Formula; Space group; Case; Theory; Atomic volume [Å3/atom]; expt.
monoclinic Tl3AgO2F4; P21/m, no. 11; -; r²SCAN+rVV10; 15; -
orthorhombic Cu3TaTe2Se2; Cmm2, no. 35; -; HSE06+D3; 23; -
orthorhombic Cs2Ge2O3; Pnma, no. 62; -; DFT-r2SCAN; 24; -
tetragonal Ho2ScNi2; P4/mbm, no. 127; -; DFT-r2SCAN; 20; -
tetragonal gallium arsenate (GaAsO4); P-421m, no. 113; -; DFT-r2SCAN; 9; GaAsO4 (P3121): volume 13.63 Å³/atom (293 K, diffraction)
hexagonal Mg3Ir; P63cm, no. 185; -; DFT-r2SCAN; 18; Mg3Ir (P63/mmc): volume 18.43 Å³/atom (diffraction)
YIr; Cmcm; -; r²SCAN+rVV10; 21; YIr (Pm-3m): volume 19.65 Å³/atom (diffraction)
orthorhombic Mg2NbN3; Immm, no. 71; -; DFT-r2SCAN; 10; -
tetragonal beryllium silicon nitride (BeSiN2); P41212, no. 92; -; DFT-r2SCAN; 9; BeSiN2 (Pna21): volume 8.36 Å³/atom (diffraction)
Th5Ni4B5C5; P4/n; no spin; DFT-r2SCAN; 14; -
hexagonal La3WO6Cl3; P63/m, no. 176; -; DFT-r2SCAN; 16; volume 15.98 Å³/atom (293 K, diffraction)
inverse perovskite Sr3SnO; -; -; DFT-PBE; 28; -
trigonal Li3LaBi2; P-3m1, no. 164; -; r²SCAN+rVV10; 24; volume 24.06 Å³/atom (200 K, diffraction)
CaHfS3; Pnma; -; DFT-r2SCAN; 22; -
trigonal TiW2Os3N2; P-3m1, no. 164; -; DFT-r2SCAN; 12; -
cubic Ca3Al2Si3O12; Ia-3d, no. 230; -; r²SCAN+rVV10; 10; volume 9.80 Å³/atom (293 K, diffraction)
rhombohedral LaAuO2; R-3m, no. 166; -; DFT-r2SCAN; 19; -
trigonal Hf2PON; P3m1, no. 156; -; DFT-r2SCAN; 14; -
cubic NePt3O4; Pm-3n, no. 223; NSP calculation; r²SCAN+rVV10; 11; -
hexagonal GdNiAs; P-6m2, no. 187; -; DFT-r2SCAN; 19; -
hexagonal dinickel silicide (Ni2Si); P-62m, no. 189; -; DFT-r2SCAN; 11; Ni2Si (P63/mmc): volume 10.22 Å³/atom (diffraction)
orthorhombic BaAuIn; Pnma, no. 62; -; DFT-r2SCAN; 29; -
hexagonal SrMo2N3; P-6m2, no. 187; -; r²SCAN+rVV10; 12; -
rhombohedral silver nitrate (AgNO3); R-3c, no. 167; -; DFT-r2SCAN; 13; AgNO3 (Pbca): volume 12.97 Å³/atom (diffraction)